Computed values

| compound | space group | functional | atomic volume [Å³/atom] | lab value |
|---|---|---|---|---|
| Bi<sub>5</sub>Cu<sub>2</sub>O<sub>12</sub> | C2/m | r²SCAN | 13.4 | - |
| Ba<sub>2</sub>CaSr<sub>6</sub> | C2/m | r²SCAN | 56.5 | - |
| EuLaPd<sub>2</sub> | Amm2 | r²SCAN | 25.2 | - |
| AgHgITe | R3m | r2SCAN+rVV10 | 35.0 | - |
| Al<sub>2</sub>CPdTi<sub>3</sub> | Fd-3m | r²SCAN | 14.0 | - |
| Ni4CoO8 | C2/m | r2SCAN+U | 10.0 | - |
| CuIn<sub>2</sub>LiS<sub>4</sub> | I-4 | r²SCAN | 21.9 | - |
| MgPtTi | P-3m1 | r²SCAN | 16.7 | - |
| C9H12N6OS | P-1 | r2SCAN+rVV10 | 9.4 | - |
| Al<sub>3</sub>Co<sub>2</sub>La<sub>5</sub> | Cmcm | r²SCAN | 25.5 | - |
| F<sub>7</sub>PbYb | P2<sub>1</sub> | r²SCAN | 15.0 | - |
| KPb$_2$InBr$_6$ | R3 | r2SCAN+rVV10 | 37.1 | - |
| Na3IrF6 | P21/c | r²SCAN | 12.7 | - |
| CoCs<sub>4</sub>O<sub>4</sub> | I-42m | r2SCAN+U+rVV10 | 29.1 | - |
| Br<sub>7</sub>Cs<sub>3</sub>Pu | Cm | r2SCAN+rVV10 | 41.0 | - |
| P<sub>4</sub>SiSr<sub>4</sub> | P4<sub>2</sub>/nmc | r2SCAN+rVV10 | 26.5 | - |
| CrTa2SeS5 | Cm | r2SCAN+rVV10 | 19.5 | - |
| KGeH3 | Pnma | r²SCAN | 16.7 | - |
| Sb(CH<sub>3</sub>)(N<sub>3</sub>)<sub>2</sub> | P-1 | r2SCAN+rVV10 | 12.5 | volume 13.17 Å³/atom (173 K, diffraction) |
| Br<sub>5</sub>In<sub>2</sub>RbSn | Cmc2<sub>1</sub> | r2SCAN+rVV10 | 38.3 | - |
| BiP<sub>2</sub>Te<sub>3</sub>Y<sub>6</sub> | C2/m | r2SCAN+rVV10 | 27.2 | - |
| Br<sub>6</sub>TaTe<sub>2</sub> | P-1 | r2SCAN+rVV10 | 32.5 | volume 32.77 Å³/atom (diffraction) |
| AuCa<sub>2</sub>Sb | Amm2 | r2SCAN+rVV10 | 27.2 | - |
| AlSb<sub>2</sub>Ti<sub>8</sub> | C2/m | r²SCAN | 18.1 | - |
| MoNbS<sub>10</sub>Ta<sub>3</sub> | R3m | r2SCAN+rVV10 | 19.3 | - |
| La<sub>6</sub>Sb<sub>2</sub>SnTe<sub>3</sub> | C2/m | r2SCAN+rVV10 | 34.5 | - |
| MgO<sub>6</sub>PtSb | P-31c | r²SCAN | 11.3 | - |
| Bi<sub>2</sub>HgO<sub>6</sub>Pd | R3 | r²SCAN | 14.2 | - |
| CeN<sub>3</sub>Nb | P2<sub>1</sub>/m | r²SCAN | 15.6 | - |
| Al<sub>9</sub>Pt<sub>2</sub>Sr<sub>3</sub> | Immm | r²SCAN | 21.1 | - |
| Sr4Bi2O | I4/mmm | r2SCAN+rVV10 | 31.2 | - |
| C<sub>19</sub>H<sub>14</sub>Cl<sub>3</sub>N<sub>2</sub>ORh | P-1 | r2SCAN+rVV10 | 11.0 | - |